rhombohedral Sc2SCl2 [R-3m] / r2SCAN / compression modulus 24 GPa
BaYF5 [C2/c] / r2SCAN / compression modulus 78 GPa
rhombohedral HgInPTe [R3m] / r²SCAN+rVV10 / compression modulus 54 GPa
La3Te4 [I-43d] / r2SCAN / compression modulus 54 GPa; vs lab value: bulk modulus = 50 GPa (experimental value quoted in Table 1)
orthorhombic SrCa2CdO4 [Cmmm] / r²SCAN+rVV10 / compression modulus 120 GPa
moganite-type aluminium orthophosphate [P2/c] / r2SCAN / compression modulus 23 GPa; vs lab value: AlPO4 (berlinite, P3121): bulk modulus = 29.3 GPa (298 K, adiabatic, constant electric field)
hexagonal Pt3Sn2 [P63/mmc] / r2SCAN / compression modulus 145 GPa
ZrOsSi [Pnma] / r2SCAN / compression modulus 215 GPa